Calculated properties

When monoclinic Li₂O₂Pd (C2) is calculated with HSE06+D3(BJ), the calculated bandgap energy is 1.2 eV.

We ran MACE-MPA-0 (machine-learned potential) on tetragonal Fe₂MnNi₃ (P4/mmm) (biaxially strained by -1% in the (001) plane) and found that its strain energy is 1.295 meV/atom and its avg. in-plane stress (+ = tension) is -1.862 GPa.

When MgCd2ZnSe4 (Pm) is calculated with HSE06@PBE, the calculated bandgap energy is 1.8 eV.

When InGaO3 (Pnma) is calculated with r2SCAN+rVV10, the electron effective mass m* is 0.21 m_e.

Experiment gives BP (F-43m) a smallest direct gap of 4.25 eV (film, photo- and electroreflectance). We ran HSE06@PBE on wurtzite BP and found that its calculated direct gap Eg,dir is 3.596 eV.

When Sr2TiZrO6 (P4/mmm) (at 3 GPa) is calculated with PBEsol, the calculated bandgap energy is 1.9 eV.

Measurements on BiO4Re (Cmcm) find a = 3.839, b = 14.914, c = 5.534 Å (diffraction, on the paper's own axes). When orthorhombic BiO₄Re (Cmcm) (under uniaxial strain of -1% in the [001] direction) is calculated with LDA, the unit-cell edge length a is 3.838 angstrom, the unit-cell parameter b is 15.01 angstrom, the cell length c is 5.412 angstrom, the mass per unit volume is 9.780 g cm⁻³, the mean nearest-neighbor separation is 1.986 angstrom and the shortest Re nearest-neighbour distance is 1.858 angstrom.

When Ba2SrTi3O9 (Pm) is calculated with r2SCAN+rVV10 (remark: doubtful: it includes the strain energy of another functional's geometry), the ΔHf is -3.5 eV per atom.

We ran vdW-DF-cx on BiSbGa2Te6 (Pm) (remark: doubtful: it includes the strain energy of another functional's geometry) and found that its ΔHf is -0.2 eV per atom.

When cubic Cd₃HgTe₄ (P-43m) (P = 4 GPa) is calculated with Stillinger-Weber (force field), the volume per atom is 31 Å3/atom.

We ran PBEsol on monoclinic Al₂As₂In₃P₃ (Cm) (biaxially strained by -0.75% in the (001) plane) and found that its electron effective mass m* is 0.08 m_e.

We ran r²SCAN on VRe2Sn (Ama2) and found that its density of states at the Fermi level is 0.773 states/eV per atom.

We ran SevenNet-l3i5 (machine-learned potential) on cubic Ni₇Ru (Im-3m) and found that its volume per atom is 11 Å3/atom.

When B2 AuCd is calculated with PBEsol, the calculated bandgap energy is 0.0 eV.

When orthorhombic CHfNTi₃ (Amm2) (under uniaxial strain of -1% in the [100] direction) is calculated with PBE, the electronic density of states near the Fermi level (within about 0.2 eV) is 0.564 states/eV per atom.

We ran MACE-MPA-0 (machine-learned potential) on Pb3ZnSe4 (R-3m) (remark: without LO-TO splitting) and found that its ω_max(Γ) is 166 cm-1.